Computed values

- tetragonal Ti2Co2In (P4/mbm): MACE-MPA-0 (machine-learned potential) heat of formation -0.33 eV atom⁻¹
- Ti2Co3Al (P4/mmm): TPSS (remark: doubtful: it includes the strain energy of another functional's geometry) heat of formation -0.51 eV atom⁻¹
- monoclinic NaHoO2 (C2/m), P2/m order with 50% unlike pairs: DFT-PBEsol calculated VBM–CBM gap 0.38 eV
- In3GaAl2As5P (Cm): DFT-r2SCAN a 13.72 Å, unit-cell parameter b 4.136 Å, lattice parameter c 11.71 Å, crystallographic density D_x 4.828 g/cm3, ⟨d_NN⟩ 2.471 Å, β (conventional cell) 115.3 deg
- rhombohedral CuInSn6 (R-3), -3.6% uniaxial strain along [1-100], other dimensions held: DFT (LDA) DOS within ~0.2 eV of E_F 0.461 states/eV per atom, uniaxial stress σ (positive in tension) -3.579 GPa
- L12 CrPd3 (Pm-3m), +0.8% biaxial strain in the (001) plane: r2SCAN+rVV10 magnetic moment 0.00 μ_B/atom
- monoclinic ordered Zr0.5Ti0.5Te2 (P2/m), -2% uniaxial strain along [001]: DFT (LDA) atomic volume 26.5 Å^3/atom
- orthorhombic V2WSi6 (C222), -1% uniaxial strain along [001]: DFT (LDA) DOS within ~0.2 eV of E_F 0.435 states/eV per atom
- tetragonal Dy2CuGa (P4/mmm): PBEsol+SOC (remark: not the ground state) DOS within ~0.2 eV of E_F 3.992 states/eV per atom, largest atomic spin magnetic moment 4.516 μ_B, max. abs. orbital moment on a single atom 3.274 μ_B
- CeIrAl4Ga2 (P4/mmm), +4.5% shear strain between [110] and [001]: optB88-vdW DOS within ~0.2 eV of E_F 1.008 states/eV per atom
- trigonal CoPtPd2Si5 (P3m1), +3% uniaxial strain along [0001]: DFT-HSE06 atomic volume 15.2 Å^3/atom
- orthorhombic K2S3 (Cmc2_1), +1.6% uniaxial strain along [100]: DFT-PBEsol a 7.283 Å, unit-cell parameter b 9.939 Å, lattice parameter c 7.278 Å, crystallographic density D_x 2.199 g/cm3, ⟨d_NN⟩ 2.506 Å, minimum distance from K to its nearest neighbors 3.079 Å; vs experiment: K2S3 (Cmc21): a = 7.309, b = 9.914, c = 7.473 Å (diffraction, on the paper's own axes); unstrained K2S3 (Cmc21): density = 2.102 g/cm³